Simulation summary

When Cu3AsS4 (space group P-43m) (-1% uniaxial strain along [110]) is calculated with OFR2, the N(E) within ~0.2 eV of E_F is 0.309 states/eV per atom, the elastic strain energy is 0.632 meV/atom and the σ (uniaxial, tension positive) is -0.745 GPa.

We ran GFN1-xTB (tight binding) on cubic trisilicon tetranitride (+1.5% axial strain in the [111] direction) and found that its average volume per atom is 9.1 Å^3/atom. As measured, unstrained Si3N4 (P63/m) has a volume of 10.42 Å³/atom (diffraction).